Relaxed structures from a DFT study of interstitial K in Sc2O3 (Ia-3)

They can include metastable forms and reference structures, such as a clean host or a free molecule. Learned potentials proposed many of the starting structures, and made any amorphous part.

A periodic cell (KO48Sc32, charge +1), relaxed in r2SCAN with forces of up to 0.12 eV/Å left:
81
Lattice="0 0 -9.8336 0 9.8336 0 9.8336 0 0" pbc="T T T"
Sc 4.93 9.82 -9.82
O 6.223 3.55 -9.002
O 3.514 1.289 -8.915
O 1.403 6.256 -8.93
O 8.504 8.485 -8.894
O 8.893 1.39 -8.566
O 0.93 3.543 -8.57
O 8.462 5.67 -8.619
O 3.604 3.985 -8.451
O 5.854 6.246 -8.488
O 3.997 8.436 -8.545
O 1.366 9.003 -8.528
O 6.207 0.918 -8.436
Sc 4.862 2.42 -7.767
Sc 0.226 7.567 -7.844
Sc 6.902 4.693 -7.565
Sc 2.835 0.031 -7.374
Sc 7.764 0.021 -7.361
Sc 2.081 4.939 -7.398
Sc 9.828 2.473 -7.051
Sc 4.892 7.361 -6.987
K 8.316 6.437 -6.434
O 1.299 0.969 -6.326
O 5.817 3.513 -6.257
O 8.518 3.985 -6.329
O 3.579 5.865 -6.321
O 9.082 8.62 -6.286
O 3.975 1.407 -6.218
O 0.931 6.329 -6.23
O 6.264 8.891 -6.246
O 8.426 1.336 -5.864
O 1.391 3.636 -5.867
O 3.523 8.565 -5.858
O 6.129 6.284 -5.672
Sc 4.886 0.063 -4.926
Sc 9.827 0.058 -4.922
Sc 2.448 2.115 -4.921
Sc 7.35 2.835 -4.94
Sc 4.857 4.92 -4.923
Sc 2.441 7.051 -4.919
Sc 0.095 4.819 -4.821
Sc 7.183 7.843 -4.69
O 6.296 1.312 -3.984
O 3.48 3.629 -3.966
O 8.419 6.229 -3.983
O 1.373 8.571 -3.985
O 0.951 1.434 -3.629
O 8.882 3.523 -3.636
O 3.945 6.324 -3.617
O 3.619 0.954 -3.538
O 6.178 3.983 -3.543
O 1.279 5.866 -3.524
O 5.745 8.527 -3.549
O 8.493 8.931 -3.513
Sc 4.9 2.477 -2.814
Sc 9.811 7.398 -2.834
Sc 2.103 0.015 -2.477
Sc 2.801 4.918 -2.469
Sc 7.696 4.919 -2.476
Sc 6.984 0.054 -2.419
Sc 9.83 2.468 -2.115
Sc 4.883 7.372 -2.081
O 8.533 0.942 -1.408
O 1.286 3.964 -1.434
O 6.183 5.856 -1.393
O 3.627 8.916 -1.4
O 5.834 1.402 -1.29
O 3.962 3.536 -1.296
O 8.886 6.32 -1.337
O 0.931 8.453 -1.313
O 1.379 1.296 -0.953
O 8.424 3.616 -0.971
O 3.507 6.216 -0.942
O 6.312 8.544 -0.919
Sc 9.824 0.029 -0.064
Sc 9.827 4.922 -0.058
Sc 2.496 7.764 -0.054
Sc 7.376 2.081 -0.031
Sc 2.439 2.814 -0.013
Sc 4.852 4.926 -0.029
Sc 7.386 6.984 -0.023

A periodic cell (KO48Sc32, charge -1), relaxed in r2SCAN with forces of up to 0.18 eV/Å left:
81
Lattice="0 0 -9.8336 0 9.8336 0 9.8336 0 0" pbc="T T T"
Sc 0.004 4.88 -9.817
Sc 4.971 4.978 -9.832
Sc 2.478 7.694 -9.783
O 3.515 1.331 -8.888
O 6.296 3.647 -8.898
O 1.41 6.135 -8.898
K 1.079 1.083 -8.76
O 8.38 8.537 -8.789
O 0.952 3.516 -8.509
O 3.645 4.016 -8.475
O 8.542 5.833 -8.465
O 5.859 6.319 -8.541
O 4.022 8.447 -8.508
O 6.135 0.939 -8.43
O 8.661 1.56 -8.443
O 1.391 8.664 -8.285
Sc 4.908 2.462 -7.727
Sc 9.824 7.335 -7.69
Sc 7.695 0.057 -7.362
Sc 2.113 4.907 -7.376
Sc 7.014 4.945 -7.4
Sc 2.926 9.718 -7.252
Sc 4.96 7.351 -7.016
Sc 9.716 2.587 -6.91
O 1.331 0.951 -6.324
O 8.512 4.058 -6.255
O 3.633 5.849 -6.308
O 6.208 8.908 -6.294
O 4.015 1.365 -6.195
O 5.85 3.531 -6.207
O 0.942 6.297 -6.191
O 8.896 8.454 -6.227
O 6.318 6.208 -5.856
O 8.448 1.33 -5.813
O 1.366 3.644 -5.823
O 3.584 8.512 -5.782
Sc 0.024 0.004 -4.958
Sc 4.979 0.008 -4.87
Sc 2.464 2.113 -4.931
Sc 7.353 2.822 -4.879
Sc 4.923 4.92 -4.919
Sc 0.008 4.969 -4.86
Sc 2.441 7.013 -4.894
Sc 7.391 7.75 -4.937
O 6.321 1.297 -3.978
O 3.533 3.633 -3.992
O 8.419 6.233 -3.967
O 1.376 8.54 -4.007
O 0.941 1.409 -3.704
O 8.532 8.975 -3.665
O 8.909 3.545 -3.631
O 3.986 6.315 -3.631
O 5.875 8.421 -3.606
O 3.649 0.942 -3.543
O 6.21 3.983 -3.522
O 1.299 5.86 -3.52
Sc 4.947 2.439 -2.826
Sc 9.7 7.464 -2.768
Sc 2.822 4.959 -2.489
Sc 2.151 9.825 -2.506
Sc 7.752 4.903 -2.448
Sc 7.074 9.699 -2.372
Sc 0.057 2.477 -2.145
Sc 4.905 7.391 -2.09
O 8.54 1.047 -1.454
O 1.33 4.025 -1.391
O 6.234 5.874 -1.42
O 3.613 8.894 -1.388
O 5.834 1.374 -1.298
O 4.057 3.584 -1.329
O 8.975 6.175 -1.308
O 1.052 8.378 -1.306
O 1.559 1.392 -1.179
O 8.453 3.611 -0.945
O 3.546 6.208 -0.932
O 6.175 8.53 -0.863
Sc 9.414 9.406 -0.427
Sc 2.586 2.926 -0.123
Sc 7.466 7.072 -0.139
Sc 4.88 0.022 -0.001
Sc 7.336 2.148 -0.014

A periodic cell (KO48Sc32, atomic moments summing to 0.7 μB), relaxed in r2SCAN with forces of up to 0.26 eV/Å left:
81
Lattice="0 0 -9.8336 0 9.8336 0 9.8336 0 0" pbc="T T T"
Sc 4.861 4.913 -9.819
O 1.444 6.228 -8.968
O 3.526 1.283 -8.925
O 6.258 3.571 -8.936
O 8.495 8.505 -8.929
O 8.891 1.395 -8.569
O 0.923 3.537 -8.569
O 1.39 8.991 -8.59
O 8.519 5.75 -8.548
O 5.857 6.271 -8.485
O 4.007 8.434 -8.55
O 6.209 0.904 -8.432
O 3.6 3.958 -8.431
Sc 0.226 7.531 -7.923
Sc 4.884 2.42 -7.76
Sc 6.918 4.766 -7.465
Sc 2.811 0.036 -7.388
Sc 7.774 0.007 -7.352
Sc 2.082 4.938 -7.399
Sc 9.821 2.482 -7.051
Sc 4.896 7.366 -6.999
O 9.31 8.763 -6.462
K 8.318 6.672 -6.365
O 1.302 1.011 -6.334
O 8.522 4.032 -6.307
O 3.572 5.871 -6.325
O 0.932 6.327 -6.256
O 3.961 1.416 -6.235
O 5.82 3.489 -6.234
O 6.309 8.8 -6.196
O 8.41 1.352 -5.868
O 1.39 3.642 -5.875
O 3.523 8.577 -5.879
O 6.142 6.152 -5.779
Sc 4.919 0.081 -4.962
Sc 9.798 0.055 -4.925
Sc 2.442 2.115 -4.929
Sc 7.347 2.845 -4.922
Sc 4.837 4.901 -4.902
Sc 2.431 7.061 -4.94
Sc 0.08 4.824 -4.833
Sc 6.964 7.588 -4.449
O 6.3 1.335 -3.986
O 8.473 6.168 -3.992
O 1.352 8.573 -3.996
O 3.462 3.629 -3.95
O 3.614 0.973 -3.56
O 0.944 1.431 -3.637
O 8.875 3.516 -3.629
O 3.922 6.315 -3.64
O 8.423 8.852 -3.578
O 6.158 3.971 -3.528
O 1.282 5.877 -3.53
O 5.59 8.669 -3.504
Sc 4.887 2.47 -2.803
Sc 9.801 7.394 -2.841
Sc 2.12 0.01 -2.493
Sc 2.789 4.929 -2.457
Sc 7.661 4.961 -2.482
Sc 6.976 0.057 -2.445
Sc 9.823 2.474 -2.121
Sc 4.971 7.309 -2.112
O 8.533 0.944 -1.428
O 1.279 3.969 -1.426
O 3.632 8.918 -1.405
O 5.839 1.404 -1.285
O 3.952 3.528 -1.28
O 6.197 5.775 -1.276
O 8.885 6.32 -1.324
O 0.929 8.452 -1.334
O 1.382 1.296 -0.97
O 8.425 3.618 -0.954
O 3.535 6.203 -0.956
O 6.33 8.529 -0.927
Sc 9.824 0.03 -0.074
Sc 2.523 7.762 -0.088
Sc 7.374 2.095 -0.019
Sc 2.438 2.802 -0.01
Sc 9.815 4.915 -0.049
Sc 7.386 6.985 -0.002
Sc 4.933 9.806 -0.004

A periodic cell (KO48Sc32, atomic moments summing to 0.7 μB), relaxed in r2SCAN with forces of up to 0.13 eV/Å left:
81
Lattice="0 0 -9.8336 0 9.8336 0 9.8336 0 0" pbc="T T T"
Sc 4.893 0.003 -9.817
Sc 9.777 0.056 -9.825
Sc 2.419 2.793 -9.791
Sc 9.818 4.941 -9.826
O 3.492 1.252 -8.894
O 1.332 6.257 -8.93
O 8.432 8.57 -8.888
O 6.361 3.607 -8.798
K 3.721 6.096 -8.669
O 8.865 1.409 -8.538
O 0.877 3.532 -8.506
O 6.016 6.406 -8.486
O 3.993 8.487 -8.503
O 1.272 8.928 -8.479
O 6.195 0.927 -8.444
O 8.569 5.863 -8.424
O 3.547 3.8 -8.339
Sc 4.904 2.435 -7.681
Sc 9.819 7.377 -7.733
Sc 2.795 0.002 -7.38
Sc 7.721 0.023 -7.379
Sc 7.029 4.966 -7.352
Sc 1.975 4.791 -7.247
Sc 9.772 2.44 -7.005
Sc 5.026 7.505 -6.907
O 1.265 0.939 -6.308
O 8.523 3.992 -6.285
O 3.573 5.836 -6.274
O 6.224 8.971 -6.251
O 3.952 1.388 -6.187
O 5.839 3.543 -6.196
O 0.897 6.279 -6.207
O 8.886 8.449 -6.198
O 8.411 1.297 -5.847
O 1.315 3.598 -5.785
O 6.294 6.252 -5.808
O 3.544 8.553 -5.829
Sc 4.892 0.046 -4.867
Sc 9.817 0.008 -4.917
Sc 2.445 2.102 -4.897
Sc 7.341 2.828 -4.915
Sc 4.887 4.931 -4.921
Sc 9.766 4.933 -4.878
Sc 2.446 7.029 -4.923
Sc 7.381 7.756 -4.873
O 6.294 1.314 -3.96
O 3.51 3.632 -3.996
O 8.412 6.221 -3.965
O 1.376 8.56 -3.987
O 3.961 6.329 -3.672
O 0.91 1.413 -3.627
O 8.86 3.529 -3.611
O 6.189 4.015 -3.563
O 5.83 8.473 -3.625
O 3.604 0.963 -3.513
O 1.254 5.871 -3.538
O 8.527 8.913 -3.514
Sc 4.942 2.5 -2.797
Sc 9.799 7.379 -2.824
Sc 2.068 0.056 -2.485
Sc 2.745 4.922 -2.486
Sc 6.994 0.008 -2.444
Sc 7.7 4.884 -2.424
Sc 9.814 2.484 -2.095
Sc 4.855 7.408 -2.133
O 6.208 5.955 -1.458
O 8.511 0.963 -1.396
O 1.264 3.984 -1.377
O 3.571 8.954 -1.393
O 5.81 1.36 -1.287
O 3.873 3.477 -1.308
O 8.895 6.316 -1.296
O 0.851 8.511 -1.329
O 3.4 6.287 -1.129
O 1.35 1.301 -0.931
O 8.463 3.636 -0.909
O 6.278 8.56 -0.94
Sc 5.248 4.586 -0.33
Sc 2.309 7.849 -0.136
Sc 7.327 2.125 -0.042
Sc 7.386 7.073 -0.003

A periodic cell (KO48Sc32, charge -1), relaxed in r2SCAN with forces of up to 0.21 eV/Å left:
81
Lattice="0 0 -9.8336 0 9.8336 0 9.8336 0 0" pbc="T T T"
Sc 7.417 2.111 -9.815
Sc 2.534 2.86 -9.813
Sc 0.042 4.915 -9.771
Sc 2.493 7.741 -9.801
Sc 9.825 9.772 -9.81
O 3.533 1.345 -8.881
O 6.355 3.664 -8.923
O 1.439 6.213 -8.865
O 8.45 8.578 -8.791
O 8.908 1.425 -8.496
O 1.007 3.524 -8.518
O 8.589 5.898 -8.462
O 5.842 6.347 -8.547
O 3.975 8.511 -8.53
O 6.204 0.993 -8.438
O 3.669 4.031 -8.448
O 1.315 8.884 -8.387
Sc 4.913 2.497 -7.733
Sc 0.021 7.396 -7.708
Sc 7.024 5.054 -7.459
Sc 2.824 0.041 -7.373
Sc 2.152 4.949 -7.356
Sc 7.722 0.051 -7.348
Sc 0.009 2.505 -7.014
Sc 4.937 7.436 -7.045
O 8.557 4.083 -6.37
O 1.303 0.993 -6.318
O 5.789 3.712 -6.319
O 3.65 5.913 -6.296
O 6.2 8.945 -6.275
O 3.926 1.453 -6.227
O 0.984 6.371 -6.198
O 8.915 8.472 -6.198
O 8.454 1.377 -5.852
O 3.508 8.583 -5.865
O 1.414 3.679 -5.843
O 6.329 6.284 -5.85
Sc 7.25 3.038 -5.165
Sc 0.121 9.783 -4.993
Sc 4.887 0.037 -4.89
Sc 2.46 2.162 -4.905
Sc 0.045 5.004 -4.887
Sc 4.922 5.023 -4.911
Sc 2.462 7.065 -4.892
Sc 7.383 7.796 -4.89
O 6.004 1.584 -4.426
O 3.559 3.683 -3.982
O 8.464 6.281 -3.982
O 1.425 8.574 -3.956
O 0.917 1.422 -3.61
O 9.047 3.665 -3.602
O 6.288 4.041 -3.587
O 4.015 6.372 -3.617
O 8.592 8.992 -3.609
O 3.599 0.983 -3.497
O 1.343 5.883 -3.518
O 5.917 8.53 -3.522
K 8.075 1.507 -3.4
Sc 4.946 2.466 -2.865
Sc 9.739 7.485 -2.694
Sc 2.845 4.967 -2.462
Sc 7.819 4.952 -2.475
Sc 2.108 0.031 -2.434
Sc 4.916 7.392 -2.058
Sc 7.224 9.377 -2.065
Sc 0.182 2.563 -1.996
O 5.975 1.33 -1.387
O 6.269 5.857 -1.413
O 3.628 8.935 -1.394
O 4.049 3.544 -1.302
O 1.385 4.03 -1.339
O 9.066 6.152 -1.293
O 8.629 0.925 -1.245
O 1.031 8.457 -1.245
O 1.463 1.333 -0.911
O 8.513 3.588 -0.937
O 3.557 6.229 -0.929
O 6.105 8.449 -0.672
Sc 7.536 7.09 -0.134
Sc 4.881 0.073 -0.017
Sc 4.989 4.957 -0.019

A periodic cell (KO48Sc32, charge +1), relaxed in r2SCAN with forces of up to 0.15 eV/Å left:
81
Lattice="0 0 -9.8336 0 9.8336 0 9.8336 0 0" pbc="T T T"
Sc 7.324 2.15 -9.81
Sc 4.874 5.001 -9.805
Sc 9.779 4.993 -9.822
Sc 7.331 7.051 -9.815
Sc 2.397 7.768 -9.82
Sc 9.726 9.829 -9.813
Sc 4.95 9.774 -9.738
Sc 2.181 2.868 -9.536
O 3.46 1.317 -8.884
O 6.255 3.671 -8.875
O 1.35 6.235 -8.87
O 8.358 8.557 -8.848
O 8.831 1.416 -8.509
O 5.843 6.369 -8.52
O 3.931 8.456 -8.529
O 6.157 0.969 -8.421
O 0.771 3.62 -8.43
O 3.522 4.006 -8.433
O 8.509 5.881 -8.435
O 1.223 8.912 -8.426
Sc 4.862 2.495 -7.728
Sc 9.782 7.403 -7.698
Sc 2.747 0.005 -7.36
Sc 7.676 0.016 -7.359
Sc 6.993 4.947 -7.371
Sc 2.035 4.98 -7.31
Sc 9.758 2.462 -6.961
Sc 4.881 7.401 -7.011
O 1.236 0.954 -6.283
O 8.511 4.011 -6.286
O 3.583 5.87 -6.306
O 6.171 8.892 -6.323
O 3.935 1.412 -6.233
O 5.812 3.547 -6.209
O 0.888 6.329 -6.175
O 8.842 8.464 -6.182
O 3.475 8.542 -5.867
O 8.391 1.306 -5.832
O 1.368 3.634 -5.809
O 6.262 6.224 -5.847
Sc 7.38 2.861 -4.952
Sc 4.871 4.958 -4.961
Sc 4.882 0.02 -4.948
Sc 9.745 0.015 -4.913
Sc 2.445 2.075 -4.91
Sc 9.821 4.912 -4.873
Sc 2.427 7.018 -4.918
Sc 7.323 7.737 -4.901
O 6.291 1.351 -3.992
O 8.409 6.218 -3.97
O 1.279 8.485 -4.041
O 3.562 3.566 -3.94
O 3.499 0.731 -3.689
O 8.881 3.531 -3.601
O 6.267 4.116 -3.609
O 3.94 6.318 -3.624
O 5.813 8.471 -3.628
O 0.906 1.352 -3.548
O 1.262 5.841 -3.485
O 8.491 8.914 -3.507
Sc 5.146 2.684 -2.898
Sc 9.755 7.352 -2.822
Sc 1.953 9.641 -2.587
Sc 6.964 0.034 -2.458
Sc 2.826 4.952 -2.413
Sc 7.718 4.968 -2.43
Sc 9.773 2.452 -2.055
Sc 4.876 7.413 -2.11
K 3.335 1.637 -1.55
O 8.458 0.963 -1.377
O 4.232 3.776 -1.393
O 6.189 5.924 -1.385
O 3.559 8.941 -1.376
O 5.808 1.43 -1.291
O 1.352 3.939 -1.286
O 8.863 6.333 -1.275
O 0.865 8.429 -1.302
O 8.415 3.661 -0.919
O 3.473 6.279 -0.921
O 6.267 8.575 -0.925
O 1.182 1.327 -0.758

A periodic cell (KO48Sc32, atomic moments summing to 0.7 μB), relaxed in r2SCAN with forces of up to 0.14 eV/Å left:
81
Lattice="0 0 -9.8336 0 9.8336 0 9.8336 0 0" pbc="T T T"
Sc 2.441 2.785 -9.822
Sc 9.818 4.888 -9.818
Sc 7.379 6.986 -9.819
Sc 4.91 9.799 -9.822
O 6.251 3.555 -8.951
O 3.51 1.253 -8.891
O 1.394 6.208 -8.934
O 8.475 8.513 -8.913
O 8.887 1.346 -8.553
O 0.94 3.502 -8.543
O 3.624 3.948 -8.453
O 8.511 5.8 -8.458
O 5.833 6.236 -8.532
O 3.986 8.405 -8.541
O 1.326 8.927 -8.492
O 6.195 0.893 -8.431
Sc 0.124 7.46 -7.835
Sc 4.871 2.398 -7.733
Sc 6.912 4.75 -7.491
Sc 2.13 4.924 -7.388
Sc 2.818 9.812 -7.358
Sc 7.731 9.793 -7.36
Sc 0.003 2.392 -7.06
Sc 4.92 7.334 -7.006
O 8.489 3.763 -6.391
O 1.292 0.885 -6.295
O 3.669 5.82 -6.311
O 1.12 6.371 -6.262
O 6.203 8.887 -6.261
O 3.964 1.368 -6.2
O 5.815 3.488 -6.231
O 8.924 8.446 -6.236
K 8.661 6.056 -6.061
O 1.462 3.564 -5.942
O 3.535 8.529 -5.851
O 8.426 1.21 -5.845
O 6.27 6.213 -5.813
Sc 4.878 0.017 -4.912
Sc 2.426 2.082 -4.863
Sc 7.354 2.749 -4.948
Sc 4.921 4.901 -4.913
Sc 2.484 7.033 -4.904
Sc 9.827 9.793 -4.921
Sc 7.243 7.811 -4.771
Sc 0.343 4.532 -4.574
O 6.285 1.261 -3.973
O 3.564 3.596 -3.995
O 1.375 8.513 -3.964
O 8.327 6.243 -3.772
O 0.906 1.319 -3.619
O 8.803 3.43 -3.593
O 3.995 6.272 -3.61
O 5.784 8.471 -3.575
O 3.609 0.921 -3.507
O 6.197 3.942 -3.526
O 1.305 5.909 -3.457
O 8.503 8.909 -3.512
Sc 4.915 2.439 -2.811
Sc 9.785 7.361 -2.774
Sc 2.794 4.844 -2.48
Sc 2.089 9.799 -2.465
Sc 7.002 0.015 -2.419
Sc 7.681 4.878 -2.416
Sc 0.037 2.455 -2.107
Sc 4.897 7.337 -2.081
O 8.538 0.917 -1.389
O 6.184 5.826 -1.368
O 3.623 8.869 -1.393
O 5.843 1.371 -1.276
O 3.958 3.488 -1.296
O 1.285 3.97 -1.343
O 0.928 8.43 -1.283
O 8.895 6.288 -1.229
O 1.394 1.271 -0.944
O 8.442 3.587 -0.906
O 3.513 6.177 -0.941
O 6.307 8.519 -0.917
Sc 9.827 0.002 -0.037
Sc 7.378 2.058 -0.004
Sc 4.865 4.889 -0.025
Sc 2.481 7.712 -0.034

A periodic cell (KO48Sc32, charge -1), relaxed in r2SCAN with forces of up to 0.24 eV/Å left:
81
Lattice="0 0 -9.8336 0 9.8336 0 9.8336 0 0" pbc="T T T"
Sc 4.926 0.041 -9.811
Sc 7.348 2.105 -9.812
Sc 2.433 2.83 -9.811
Sc 9.775 4.911 -9.811
O 1.051 6.467 -9.351
O 3.512 1.314 -8.902
O 6.307 3.613 -8.879
O 8.437 8.554 -8.904
O 8.898 1.41 -8.539
O 3.646 4.023 -8.531
O 5.802 6.293 -8.535
O 4.074 8.527 -8.537
O 1.33 8.916 -8.508
O 6.223 0.916 -8.439
O 0.974 3.57 -8.441
O 8.481 5.856 -8.422
K 3.12 6.361 -8.324
Sc 9.826 7.339 -7.788
Sc 4.79 2.517 -7.616
Sc 7.731 0.005 -7.382
Sc 6.997 4.898 -7.357
Sc 2.859 9.819 -7.395
Sc 9.798 2.432 -6.981
Sc 2.281 4.41 -6.978
Sc 5.064 7.426 -6.922
O 1.315 0.896 -6.335
O 8.512 3.973 -6.315
O 1.026 6.202 -6.312
O 6.268 8.897 -6.266
O 4.114 1.184 -6.215
O 5.915 3.494 -6.169
O 3.682 5.798 -6.168
O 8.93 8.414 -6.221
O 3.561 8.461 -5.862
O 8.44 1.268 -5.85
O 6.348 6.202 -5.837
O 1.156 3.485 -5.592
Sc 2.584 2.124 -5.054
Sc 7.376 2.78 -4.89
Sc 4.875 4.806 -4.899
Sc 9.768 4.947 -4.944
Sc 2.466 6.984 -4.907
Sc 7.415 7.728 -4.9
Sc 0.037 9.828 -4.938
Sc 4.927 9.782 -4.86
O 6.321 1.251 -3.952
O 8.42 6.215 -3.971
O 1.405 8.535 -4.015
O 3.501 3.614 -3.876
O 3.643 0.936 -3.552
O 0.892 1.386 -3.634
O 8.859 3.551 -3.62
O 3.955 6.298 -3.586
O 5.89 8.393 -3.606
O 6.198 3.921 -3.475
O 1.254 5.865 -3.527
O 8.553 8.902 -3.536
Sc 4.906 2.433 -2.793
Sc 9.8 7.371 -2.82
Sc 2.073 0.091 -2.552
Sc 7.707 4.912 -2.463
Sc 2.771 4.926 -2.437
Sc 7.037 9.82 -2.446
Sc 9.821 2.478 -2.134
Sc 4.89 7.374 -2.102
O 3.609 8.959 -1.464
O 8.533 0.955 -1.386
O 1.254 3.983 -1.362
O 6.187 5.863 -1.407
O 0.846 8.585 -1.407
O 5.868 1.406 -1.283
O 3.963 3.51 -1.285
O 8.813 6.322 -1.319
O 8.393 3.624 -0.952
O 1.378 1.321 -0.94
O 3.505 6.248 -0.939
O 6.295 8.551 -0.933
Sc 2.313 7.92 -0.246
Sc 5.006 4.818 -0.087
Sc 9.803 0.06 -0.001
Sc 7.347 7.035 -0.002

A periodic cell (KO48Sc32, charge -1), relaxed in r2SCAN with forces of up to 0.21 eV/Å left:
81
Lattice="0 0 -9.8336 0 9.8336 0 9.8336 0 0" pbc="T T T"
Sc 4.848 4.909 -9.799
O 1.45 6.225 -8.976
O 3.524 1.282 -8.92
O 6.252 3.564 -8.916
O 8.499 8.502 -8.934
O 8.893 1.396 -8.574
O 0.921 3.538 -8.568
O 4.001 8.431 -8.552
O 1.395 8.992 -8.602
O 8.522 5.752 -8.545
O 5.848 6.273 -8.476
O 6.209 0.902 -8.434
O 3.594 3.942 -8.411
Sc 0.237 7.527 -7.936
Sc 4.888 2.417 -7.744
Sc 6.913 4.768 -7.451
Sc 2.808 0.036 -7.388
Sc 7.774 0.009 -7.358
Sc 2.089 4.943 -7.391
Sc 9.82 2.487 -7.054
Sc 4.894 7.37 -7
O 9.335 8.782 -6.482
K 8.315 6.708 -6.38
O 1.306 1.023 -6.338
O 8.524 4.032 -6.308
O 3.576 5.878 -6.317
O 0.931 6.33 -6.266
O 3.959 1.414 -6.231
O 5.823 3.489 -6.22
O 6.3 8.812 -6.221
O 8.41 1.352 -5.873
O 1.395 3.644 -5.882
O 3.513 8.582 -5.882
O 6.156 6.154 -5.815
Sc 4.933 0.066 -4.963
Sc 9.799 0.058 -4.927
Sc 2.452 2.127 -4.927
Sc 7.346 2.838 -4.917
Sc 2.426 7.061 -4.942
Sc 0.079 4.828 -4.832
Sc 4.885 4.957 -4.831
Sc 6.97 7.552 -4.43
O 6.306 1.321 -3.99
O 8.52 6.186 -4.042
O 1.351 8.579 -4
O 3.466 3.636 -3.939
O 3.609 0.976 -3.567
O 0.939 1.442 -3.641
O 8.868 3.526 -3.632
O 3.869 6.33 -3.63
O 8.428 8.861 -3.588
O 6.159 3.922 -3.514
O 1.276 5.872 -3.524
O 5.581 8.676 -3.503
Sc 4.882 2.458 -2.799
Sc 9.796 7.4 -2.849
Sc 2.121 0.015 -2.494
Sc 2.781 4.928 -2.451
Sc 7.607 5.042 -2.532
Sc 6.968 0.034 -2.448
Sc 9.802 2.487 -2.123
Sc 5.044 7.25 -2.139
O 8.528 0.938 -1.43
O 1.273 3.965 -1.423
O 3.623 8.94 -1.405
O 5.838 1.392 -1.285
O 3.943 3.514 -1.269
O 8.894 6.32 -1.329
O 0.928 8.456 -1.34
O 6.205 5.718 -1.199
O 1.374 1.301 -0.972
O 3.538 6.191 -0.952
O 8.424 3.611 -0.94
O 6.322 8.518 -0.909
Sc 9.823 0.03 -0.08
Sc 9.799 4.906 -0.058
Sc 2.539 7.761 -0.107
Sc 7.37 2.102 -0.023
Sc 2.432 2.797 -0.005
Sc 7.385 6.973 -0.003
Sc 4.926 9.797 -0.012

A periodic cell (KO48Sc32, atomic moments summing to 0.7 μB), relaxed in r2SCAN with forces of up to 0.17 eV/Å left:
81
Lattice="0 0 -9.8336 0 9.8336 0 9.8336 0 0" pbc="T T T"
Sc 0.006 4.908 -9.823
Sc 4.952 4.963 -9.832
Sc 2.483 7.696 -9.792
O 3.546 1.323 -8.919
O 6.295 3.643 -8.896
O 1.407 6.153 -8.902
O 8.375 8.523 -8.806
K 1.135 1.137 -8.704
O 8.69 1.515 -8.47
O 0.92 3.546 -8.516
O 3.631 4.003 -8.483
O 5.868 6.317 -8.545
O 4.029 8.437 -8.515
O 6.152 0.937 -8.435
O 8.536 5.829 -8.449
O 1.367 8.692 -8.329
Sc 4.908 2.455 -7.733
Sc 9.829 7.34 -7.687
Sc 7.696 0.048 -7.357
Sc 2.105 4.906 -7.385
Sc 7.008 4.929 -7.384
Sc 2.924 9.707 -7.26
Sc 4.961 7.348 -7.009
Sc 9.705 2.58 -6.914
O 1.323 0.92 -6.293
O 8.507 4.046 -6.254
O 3.635 5.846 -6.316
O 6.209 8.901 -6.293
O 4.003 1.358 -6.208
O 5.847 3.523 -6.203
O 0.944 6.295 -6.195
O 8.891 8.455 -6.206
O 6.322 6.205 -5.85
O 8.439 1.323 -5.809
O 1.358 3.63 -5.836
O 3.585 8.507 -5.794
Sc 0.016 0.006 -4.929
Sc 4.964 0.008 -4.889
Sc 2.455 2.105 -4.932
Sc 7.351 2.828 -4.878
Sc 4.917 4.916 -4.924
Sc 0.008 4.951 -4.876
Sc 2.456 7.007 -4.911
Sc 7.39 7.739 -4.924
O 6.319 1.294 -3.97
O 3.525 3.636 -3.994
O 8.439 6.224 -3.969
O 1.391 8.534 -4.009
O 0.937 1.406 -3.687
O 8.903 3.547 -3.631
O 3.99 6.319 -3.634
O 5.872 8.44 -3.616
O 8.547 8.923 -3.571
O 3.645 0.944 -3.545
O 6.207 3.989 -3.519
O 1.295 5.868 -3.522
Sc 4.932 2.454 -2.832
Sc 9.796 7.402 -2.809
Sc 2.828 4.959 -2.49
Sc 2.153 9.829 -2.5
Sc 7.742 4.917 -2.449
Sc 7.031 9.795 -2.436
Sc 0.048 2.482 -2.144
Sc 4.918 7.39 -2.1
O 8.524 1.031 -1.462
O 1.323 4.03 -1.401
O 6.224 5.872 -1.4
O 3.634 8.89 -1.387
O 5.83 1.389 -1.303
O 4.046 3.584 -1.334
O 8.925 6.268 -1.291
O 1.034 8.373 -1.318
O 1.514 1.367 -1.15
O 8.455 3.633 -0.95
O 3.548 6.208 -0.939
O 6.269 8.546 -0.915
Sc 9.466 9.461 -0.374
Sc 2.579 2.924 -0.134
Sc 4.908 0.014 0.001
Sc 7.342 2.152 -0.011
Sc 7.404 7.03 -0.042
